DFT results

| crystal | symmetry | functional | remark | result | lab value |
|---|---|---|---|---|---|
| Ti3Bi2 | P4/nmm | r²SCAN | - | E_f -0.1 eV/atom | - |
| Gd2WO6 | P2_12_12_1 | Boltzmann equation in the hybrid HSE06 | without scattering by spins | κph anisotropy ratio (max/min, 300 K, HSE06-BTE) 1.02; lattice thermal conductivity along the least conductive direction at 300 K (BTE, HSE06) 2.95 W/(m K); κl,avg (HSE06, T = 300 K) 2.99 W/(m K) | - |
| Cu2GeSeS2 | Cc | r2SCAN+rVV10 | - | shear modulus G 34 GPa; Young's modulus 90 GPa | - |
| rock-salt ZnS | Fm-3m | r²SCAN | - | volume 16 A^3/atom | ZnS (10-layer polytype, P63mc): volume = 19.76 Å³/atom (diffraction) |